When a two-dimensional structure of ordered Sn₀.₅Ge₀.₅Sb₂Te₄ (+2% uniaxial strain along a shortest lattice vector) is calculated with PBE, the lattice parameter a is 4.409 Å, the cell parameter along the b axis is 7.474 Å, the mean NN distance is 3.024 Å, the thickness d from the bottommost to the topmost atom is 10.94 Å, the min. Sb–1NN distance is 2.980 Å and the longest Sb bond length in the first coordination shell is 3.261 Å.

We ran PBEsol on hexagonal zinc telluride in P6₃mc, #186 and found that its calculated minimum direct energy gap is 1.267 eV. In experiments on ZnTe (P63mc), the band gap is 2.3 eV (nanostructure, micro-photoluminescence of single nanowires at room temperature).

We ran PBE+D3(BJ) on titanium tin telluride (TiSnTe₄) in P3̄m1, #164 and found that its average volume per atom is 27.9 A^3/atom.

When magnesium lead cadmium oxide (MgPb₃Cd₂O₆) in P4mm, #99 (at 3 GPa) is calculated with r2SCAN+rVV10, the calculated minimum direct energy gap is 1.628 eV.

When LaZnSbS in P4/nmm, #129 is calculated with SevenNet-l3i5 (machine-learned potential) (remark: doubtful: it relaxed to a cell whose proportions differ from the given one's by over 8%), the incompressibility is 53 GPa.

When ordered Ga₀.₅Al₀.₅Sb in P3m1, #156 is calculated with PBE, the average volume per atom is 30.1 A^3/atom.

We ran PBEsol on Ag₃AsSe₃ in R3c, #161 (+0.75% biaxial strain in the (0001) plane) and found that its average volume per atom is 22.3 A^3/atom. In experiments on unstrained Ag3AsSe3 (R3c), the volume is 23.06 Å³/atom (diffraction).

When CsVSi₂O₆ in Pmn2₁, #31 is calculated with PBE+U, the magnetic moment per atom is 0.20 Bohr magnetons per atom.

When InGa2P2Sb in Imm2 is calculated with PET-OMat-S (machine-learned potential), the incompressibility is 57 GPa.

We ran PBE on titanium tungsten nitride (TiWN₂) in R3̄m, #166 (at 1.5 GPa) and found that its average volume per atom is 9.8 A^3/atom.

When TiSi₃C₄ in P3m1, #156 is calculated with LDA, the calculated minimum direct energy gap is 1.061 eV.

We ran PBEsol on Mg3PAs in Pmm2 and found that its formation enthalpy is -0.55 eV/atom.